[r2SCAN+rVV10] Ag8Hg7WSb8Se16 (space group P1): density = 7.17 g/cm^3, decomposition energy (negative if stable) = 180 meV atom⁻¹, cohesive energy = 2.65 eV atom⁻¹, density of states at the Fermi energy = 0.18 per eV per atom
[PBEsol] D022-TiGa₃: volume = 15.2 A^3/atom; vs experiment: volume 15.67 Å³/atom (diffraction)
[r²SCAN] LuScN₂ (space group R3̄m): magnetic moment = 0.00 Bohr magnetons per atom
[r²SCAN] LaRe₂Si₂ (space group Imma): compression modulus = 149 GPa
[the study of a defect (r2SCAN, against HSE06's band edges)] Ag3Ge5P6 (space group I-43m), interstitial Al: mid-gap defect formation energy in the most favourable chemical-potential limit = 3.14 eV, energy to form the interstitial from its elemental reservoir at a mid-gap Fermi level = 1.77 eV
[r2SCAN, from the Fermi surface] Co4GaGe3 (space group R3): average plasma frequency ωp = 2.72 eV
[r²SCAN] Sr₁₂Lu₂₃InO₄₈ (space group Cm): E_f = -3.54 eV atom⁻¹
[r2SCANh] Ca₂₃GaSn₄O₃₂ (space group Cm): E_f = -2.89 eV atom⁻¹